Within MACE-MPA-0 (machine-learned potential), chromium aluminum carbide MAX phase is found to have a mean atomic volume of 11.1 Å³ per atom.

Within DFT (PBEsol), TiWSi₂ (Pmc2₁) ((001) plane strained biaxially by +2%) is found to have a mean atomic volume of 14.5 Å³ per atom.

Within PET-MAD-S 1.6 (machine-learned potential), rhombohedral potassium niobate (R3m) is found to have a mean atomic volume of 13.1 Å³ per atom. Experimentally, KNbO3 (P4mm) has a volume of 12.98 Å³/atom (diffraction).

GaInZn₄O₇ (P6₃/mmc) was studied in SevenNet-0 (machine-learned potential), where its mean atomic volume equals 12.3 Å³ per atom.

Within PBE+SOC, cadmium (Fm3̄m) is found to have a mean atomic volume of 22.2 Å³ per atom. Experimentally, Cd (P63/mmc) has a volume of 21.59 Å³/atom (diffraction).

RhMo (P4/mmm) was studied in DFT (r2SCAN), where its mean atomic volume equals 14.5 Å³ per atom.

CdCl2 (R-3m) (+2% biaxial strain in the (0001) plane) was studied in MACE-MPA-0+D3(BJ) (machine-learned potential), where its mean atomic volume equals 25.4 Å³ per atom. In the lab, unstrained CdCl2 (R-3m) shows a volume of 24.94 Å³/atom (diffraction).

Ni₃Cs₂P₂I₂ (Fmm2) (pressure: 2 GPa) was studied in MACE-MPA-0 (machine-learned potential), where its mean atomic volume equals 27.6 Å³ per atom.

Within PBE+D3(BJ), NbInS₄ (P6̄m2) is found to have a mean atomic volume of 20.2 Å³ per atom.

Cd₃Au (Pm3̄m) was studied in PET-OMat-S (machine-learned potential), where its mean atomic volume equals 20.7 Å³ per atom. In experiments on Cd3Au (P63cm), the volume is 20.38 Å³/atom (diffraction).

Cu4CoNiSn2 (Amm2) (+2.4% uniaxial strain along [001]) was studied in DFT-LDA, where its mean atomic volume equals 13.0 Å³ per atom.

ReWS₄ (P6̄m2) (pressure: 4.5 GPa) was studied in rev-vdW-DF2, where its mean atomic volume equals 16.5 Å³ per atom.

NbTiC₂ (P4/mmm) was studied in DFT (PBEsol), where its mean atomic volume equals 10.5 Å³ per atom.

W6Mo (Fmmm) (+2% biaxial strain in the (010) plane) was studied in GFN1-xTB (tight binding), where its mean atomic volume equals 17.7 Å³ per atom.

Within DFT-LDA, In₂AsSb (P3m1) is found to have a mean atomic volume of 30.9 Å³ per atom.

Sc2InGaO6 (R3) (-2.25% biaxial strain in the (0001) plane) was studied in PET-OMat-S (machine-learned potential), where its mean atomic volume equals 11.5 Å³ per atom.

Hf₂ZrBa₃O₉ (P4/mmm) ([001] axis strained uniaxially by +1.5%) was studied in PET-MAD-S 1.6+D3(BJ) (machine-learned potential), where its mean atomic volume equals 14.7 Å³ per atom.

Within PET-OMat-S (machine-learned potential), TaNb₄ZrN₆ (P3m1) is found to have a mean atomic volume of 11.2 Å³ per atom.

HfSrB₄C₄ (P4/m) was studied in PET-OMAD-S (machine-learned potential), where its mean atomic volume equals 9.8 Å³ per atom.

Li2ZrTeO6 (R3) (-0.8% biaxial strain in the (0001) plane) was studied in LDA+SOC, where its mean atomic volume equals 10.3 Å³ per atom. When unstrained Li2ZrTeO6 (R3) is measured, the volume is 10.69 Å³/atom (diffraction).

LaPd3B (Pm-3m) (at 8 GPa) was studied in LAK, where its mean atomic volume equals 16.9 Å³ per atom. As measured, LaPd3B (Pm-3m) at ambient pressure has a volume of 15.13 Å³/atom (diffraction).

Within DFT (PBEsol), ZnMg₅O₆ (C2/m) ((001) plane strained biaxially by +1.2%) is found to have a mean atomic volume of 9.5 Å³ per atom.

Pd₃Ni₃Sb₂ (I4̄m2) was studied in DFT (PBEsol), where its mean atomic volume equals 14.3 Å³ per atom.

Ga₄CrHf (Pmmm) was studied in DFT (PBE), where its mean atomic volume equals 16.9 Å³ per atom.